Calculated properties

Task: estimate the PET-MAD-S 1.6 (machine-learned potential) result for Pb<sub>3</sub>SeSn<sub>2</sub>Te<sub>4</sub> (Cm).
Answer: lowest ω<sub>opt</sub>(Γ) (< 0 if imaginary) 15.89 cm^-1

Q: What does PBEsol give for orthorhombic CaAlMn₂Bi₄ (#25) (remark: doubtful: the result may have an error that comes from the set-up or the analysis)?
A: The ⟨d⟩ from the Al site to its 12 NNs is 3.209 Å.

Task: estimate the PBEsol result for an atomically thin sheet of GeC (germanium carbide) (-0.8% uniaxial strain along the shortest lattice vector) (remark: without LO-TO splitting).
Answer: highest-frequency Γ mode without LO–TO splitting 877 cm^-1

Q: What does LDA give for C14 YOs2 (P63/mmc)?
A: The cell volume per atom is 17.3 Å³/atom.

Task: estimate the SevenNet-l3i5 (machine-learned potential) result for GeNiPt<sub>3</sub>Si<sub>3</sub> (Pm).
Answer: lowest ω<sub>opt</sub>(Γ) (< 0 if imaginary) 32.78 cm^-1

Task: estimate the TASK result for BrI<sub>2</sub>Na<sub>3</sub> (P-3m1) (+3% (0001) biaxial strain).
Answer: computed electronic band gap 6.61 eV

Q: What does r2SCAN give for ScAlN2 (P4/mmm) (+3% shear strain between [100] and [001])?
A: The hole effective mass m<sub>h</sub>* harmonically averaged over directions is 0.356 m₀, the energy relative to the unstrained structure is 6.141 meV/atom and the shear stress σ<sub>s</sub> is 6.553 GPa.

Q: What does LDA give for CuPt-ordered AlAs<sub>2</sub>Ga (R3m) (uniaxially strained by +1.5% along [0001])?
A: The cell volume per atom is 22.8 Å³/atom.

Task: estimate the PBEsol result for Co<sub>3</sub>Cu<sub>2</sub>Pd (P3m1).
Answer: theoretical density 9.807 g/cm^3, mean nearest-neighbour distance 2.476 Å, lattice constant a 2.547 Å, c-axis length 12.37 Å and ⟨d⟩ from the Cu site to its 12 NNs 2.533 Å

Q: What does PBEsol give for Co<sub>3</sub>GeIrSi<sub>3</sub> (R3) (at 4.5 GPa) (remark: without LO-TO splitting)?
A: The highest-frequency Γ mode without LO–TO splitting is 423 cm^-1.

Q: What does rev-vdW-DF2 give for Sc2GeSb2Se7 (P-3m1) (-1.5% biaxial strain in the (0001) plane)?
A: The electron effective mass is 0.75 m₀.

Task: estimate the PBEsol result for CaCdGeP<sub>2</sub> (P6<sub>3</sub>mc) (uniaxially strained by -2% along [11-20]).
Answer: cell volume per atom 22.5 Å³/atom

Task: estimate the GFN1-xTB (tight binding) result for Al3P2As (P3m1).
Answer: cell volume per atom 21.5 Å³/atom

Q: What does PBE+D3(BJ) give for CuIn (P3m1)?
A: The electronic DOS in a window of about ±0.2 eV centered on the Fermi energy is 0.364 states/eV per atom and the avg. Fermi velocity v<sub>F</sub> is 8.930 10⁵ m/s.

Task: estimate the PBEsol result for an atomically thin sheet of CaAl<sub>2</sub>S<sub>4</sub> (calcium thioaluminate).
Answer: mean nearest-neighbour distance 2.296 Å, z<sub>max</sub> − z<sub>min</sub> of the atomic positions 9.425 Å, lattice constant a 3.761 Å and ⟨d⟩ from the Ca site to its 6 NNs 2.708 Å

Q: What does PBE+D3(BJ) give for Cl<sub>2</sub>NbP<sub>2</sub>Sb (P-6m2)?
A: The theoretical density is 4.061 g/cm^3, the mean nearest-neighbour distance is 2.652 Å, the lattice constant a is 3.702 Å, the c-axis length is 11.97 Å and the ⟨d⟩ from the Nb site to its 6 NNs is 2.444 Å.

Task: estimate the r2SCAN result for an atomically thin sheet of PtSe<sub>4</sub>Sn (-1.2% in-plane uniaxial strain perpendicular to the shortest lattice vector).
Answer: computed min. direct gap 1.495 eV

Task: estimate the GFN1-xTB (tight binding) result for an atomically thin sheet of GaN (gallium(III) nitride).
Answer: average in-plane Young's modulus of the sheet 59.51 N/m

Q: What does PBEsol give for MnCdTe2 (R3m) (spins alternating (0001) planes)?
A: The highest spin moment of any atom is 4.231 Bohr magnetons and the energy relative to the FM-initialized state is -19.08 meV per Mn atom.

Task: estimate the PBE result for Hg<sub>9</sub>La<sub>11</sub>Ni<sub>4</sub> (Cmmm).
Answer: formation energy from the elements -0.48 eV per atom

Task: estimate the HSE06@PBE result for BN (boron nitride) (P-6m2) (uniaxially strained by -1.5% along [11-20]).
Answer: computed min. direct gap 5.873 eV
Measurements on BN (hexagonal (h-BN), P63/mmc) find a smallest direct gap of 6.4 eV (film, 300 K, photocurrent spectroscopy).

Q: What does PET-MAD-S 1.6 (machine-learned potential) give for Pd2In3 (P-3m1)?
A: The cell volume per atom is 19.9 Å³/atom.

Task: estimate the PBE result for In2O (Pn-3m).
Answer: theoretical density 5.999 g/cm^3, mean nearest-neighbour distance 2.227 Å, lattice constant a 5.142 Å and ⟨d⟩ from the In site to its 2 NNs 2.227 Å
Experiment gives In2O (phase not stated) a density of 6.99 g/cm³.

Task: estimate the RPBE result for La2Zr2O7 (Fd-3m) (+3% uniaxial strain along [001]).
Answer: hole effective mass m<sub>h</sub>* harmonically averaged over directions 0.820 m₀

Q: What does PET-OMAD-S (machine-learned potential) give for As<sub>4</sub>In<sub>6</sub>PSb (R3)?
A: The cell volume per atom is 28.7 Å³/atom.

Q: What does PET-OMat-S (machine-learned potential) give for Hg8S4Te3Se (P3m1) (remark: without LO-TO splitting)?
A: The highest-frequency Γ mode without LO–TO splitting is 230 cm^-1.

Q: What does PBE give for GeLi<sub>8</sub>O<sub>8</sub>Si (Amm2) (uniaxially strained by +1% along [010])?
A: The lattice constant a is 6.008 Å, the b is 7.813 Å, the c-axis length is 7.358 Å, the theoretical density is 2.733 g/cm^3, the mean nearest-neighbour distance is 1.826 Å and the distance from germanium to the closest atom in its first coordination shell is 1.783 Å.

Task: estimate the r2SCAN result for NbO<sub>10</sub>TaV<sub>2</sub> (Pm) (remark: doubtful).
Answer: electron effective mass 1.61 m₀

Q: What does r²SCAN+rVV10 give for an atomically thin sheet of AsGeSe?
A: The ionization potential is 5.94 eV.

Q: What does PBE give for SnSi7C8 (P3m1) (+6.75% shear strain between [11-20] and [0001])?
A: The mean nearest-neighbour distance is 1.904 Å, the distance from carbon to the closest atom in its first coordination shell is 1.856 Å and the d<sub>max</sub> from C to its first coordination shell is 2.069 Å.

Q: What does MACE-MPA-0+D3(BJ) (machine-learned potential) give for orthorhombic silver(I) sulfate (Fddd)?
A: The cell volume per atom is 14.0 Å³/atom.
When Ag2SO4 (Fddd) is measured, the volume is 13.40 Å³/atom (diffraction).

Task: estimate the HSE06 result for cubic perovskite barium titanium oxide.
Answer: computed min. direct gap 3.215 eV
When it is measured, the band gap is 3.41 eV (thermal gap from high-temperature equilibrium conductivity (above 600 C), conductivity minimum vs PO2).